DFT results

DFT (PBE) predicts that MnBaSb2 (space group I4/mmm, No. 139) (remark: not the ground state) has a density of states within about 0.2 eV of the Fermi level of 0.762 states/eV per atom, a spin polarisation near the Fermi level of -21.78 % and a largest spin moment on one atom of 3.868 μB. In the lab, it shows an ordered moment of 3.95 μB (for Mn, at 4 K, by neutron diffraction, on a single crystal).
r2SCAN meta-GGA gives WMo2C3 (space group P-6m2) (+1% uniaxial strain along [1-100]) a density of states within about 0.2 eV of the Fermi level of 0.186 states/eV per atom, an energy relative to the unstrained cell of 1.886 meV/atom and a uniaxial stress, positive in tension of 5.885 GPa.
PBE+D3(BJ) predicts that MgLi (space group P-6m2, No. 187) (same cell size and shape as LiCd) has a density of states within about 0.2 eV of the Fermi level of 0.436 states/eV per atom and a mean Fermi velocity of 8.739 10⁵ m/s.
DFT-LDA gives Nb2S3Se (space group P3m1, No. 156) (+1% (0001) biaxial strain) a density of states within about 0.2 eV of the Fermi level of 0.902 states/eV per atom.
DFT-LDA gives GeSiCSn (space group P3m1) a density of states within about 0.2 eV of the Fermi level of 0.184 states/eV per atom.
r2SCAN meta-GGA gives SbO2 (space group P42/mnm) a density of states within about 0.2 eV of the Fermi level of 0.304 states/eV per atom.
DFT (PBEsol) predicts that Ag3Ni2Sr (space group P6/mmm, No. 191) (-0.5% (0001) biaxial strain) (remark: doubtful) has a density of states within about 0.2 eV of the Fermi level of 0.548 states/eV per atom.
rVV10 predicts that GeSb2S4 (space group R-3m, No. 166) (+0.5% (0001) biaxial strain) has a density of states within about 0.2 eV of the Fermi level of 0.442 states/eV per atom, an energy relative to the unstrained cell of 0.389 meV/atom and a mean in-plane stress, positive in tension of 0.538 GPa.
DFT-LDA gives NbSbI (space group P3m1, No. 156) (same cell size and shape as NbAsI) a density of states within about 0.2 eV of the Fermi level of 0.762 states/eV per atom and a mean Fermi velocity of 3.946 10⁵ m/s.
DFT (PBEsol) gives Hg2SeTe (space group R-3m, No. 166) a density of states within about 0.2 eV of the Fermi level of 0.602 states/eV per atom and a mean Fermi velocity of 6.333 10⁵ m/s.
PBE+rVV10L gives CrHf2N3 (space group P-3m1, No. 164) (+4.5% (0001) biaxial strain) a density of states within about 0.2 eV of the Fermi level of 0.347 states/eV per atom, a spin polarisation near the Fermi level of -44.15 %, a largest spin moment on one atom of 1.525 μB, an energy relative to the unstrained cell of 56.27 meV/atom and a mean in-plane stress, positive in tension of 17.83 GPa.
r2SCAN meta-GGA predicts that SnNiRuSi (space group Pmn21, No. 31) (under biaxial strain of +2.4% in the (100) plane, other dimensions fixed) has a density of states within about 0.2 eV of the Fermi level of 0.440 states/eV per atom.
BLYP predicts that RhCuAl4 (space group I422) (+2% uniaxial strain along [001]) (remark: doubtful: the k-mesh, or the interpolation on it, may be too coarse) has a density of states within about 0.2 eV of the Fermi level of 0.396 states/eV per atom.
r2SCAN+rVV10 gives VSn2S6 (space group P-3m1) (at 3 GPa) a density of states within about 0.2 eV of the Fermi level of 0.280 states/eV per atom, a spin polarisation near the Fermi level of 85.84 % and a largest spin moment on one atom of 1.399 μB.
DFT (PBEsol) predicts that B2 CoFe (space group Pm-3m) (-3% biaxial strain in the (001) plane, other dimensions held) has a density of states within about 0.2 eV of the Fermi level of 0.802 states/eV per atom, a mean Fermi velocity of 3.514 10⁵ m/s, a spin polarisation near the Fermi level of -63.63 %, a largest spin moment on one atom of 2.590 μB and a mean in-plane stress, positive in tension of -15.88 GPa. Experiment gives unstrained CoFe (CuZn type, Pm-3m) an ordered moment of 3 μB (for Fe, ordered state).
WC predicts that NiPd3Co2Fe2 (space group P2/m, No. 10) (under biaxial strain of +1.6% in the (001) plane, other dimensions fixed) has a density of states within about 0.2 eV of the Fermi level of 0.946 states/eV per atom, a spin polarisation near the Fermi level of -69.16 % and a largest spin moment on one atom of 3.008 μB.